First-principles data

| compound | space group | case | measured | theory | result |
|---|---|---|---|---|---|
| Ga₅Gd₃O₁₂ garnet | - | using the r²SCAN-relaxed structure | band gap 5.7 eV (garnet, 298 K) | B3LYP | computed E_g^dir 5.51 eV |
| farringtonite Mg₃P₂O₈ | - | - | formation enthalpy -3780.7 kJ/mol (298 K) | LDA | formation energy per atom -3.0 eV/atom |
| Be2(BO3)(OH) | Pbca | - | a = 4.43, b = 9.776, c = 12.194 Å (diffraction, on the paper's own axes) | HSE06+D3 | lattice parameter a 4.407 Å; length of lattice vector b 9.691 Å; cell parameter along the c axis 12.031 Å |
| antifluorite Mg₂Ge | - | - | - | r²SCAN | volume 21 Å³/atom |